First-principles data

Q: What does optB88-vdW give for chromium gallium carbide (space group P6$_3$/mmc) (remark: in its own antiferromagnetic order)?
A: The net magnetic moment is 0.0 μB per atom.

Q: What does HSE06+D3 give for PrFe4P12 (space group Im-3) (remark: 4f moments left out)?
A: The net magnetic moment is 0.0 μB per atom.

Q: What does PBE0 give for Heusler Ni2VSn (space group Fm-3m) (remark: in its own antiferromagnetic order)?
A: The net magnetic moment is 0.0 μB per atom.

Q: What does revPBE+D3 give for marcasite-type iron diselenide (space group Pnnm)?
A: The net magnetic moment is 0.0 μB per atom.

Q: What does vdW-DF3-opt2 give for C15 GdFe2 (space group Fd-3m)?
A: The net magnetic moment is 1.3 μB per atom.
Measurements on GdFe2 (Fd-3m) find a saturation moment per atom of 1.2 μB (C15 Laves (MgCu2 type)).

Q: What does revPBE give for pyrophanite (manganese metatitanate) (space group R-3) (remark: in its own antiferromagnetic order)?
A: The net magnetic moment is 0.0 μB per atom.

Task: estimate the PBE+D3 result for spinel cobalt(II,III) sulfide (remark: D3 may have made this false).
Answer: net magnetic moment 0.0 μB per atom

Q: What does PBE+D3 give for kagome-staircase nickel orthovanadate (remark: D3 may have made this false; in its own antiferromagnetic order)?
A: The net magnetic moment is 0.0 μB per atom.

Task: estimate the RPBE result for Al$_2$Gd (space group Fd-3m).
Answer: net magnetic moment 2.5 μB per atom
As measured, Al2Gd (Fd-3m) has a saturation moment per atom of 2.37 μB (MgCu2 type, single crystal, 4.2 K, induction magnetometry).

Task: estimate the r2SCANh result for C40 VSi2 (space group P6422).
Answer: net magnetic moment 0.1 μB per atom

Q: What does DFT-r2SCAN give for B20 FeGe (space group P213) (remark: in its own antiferromagnetic order)?
A: The net magnetic moment is 0.0 μB per atom.
Experiment gives it a net moment of 0.5 μB/atom (on a bulk sample).

Q: What does RPBE give for Y-124 (space group Cmmm)?
A: The net magnetic moment is 0.0 μB per atom.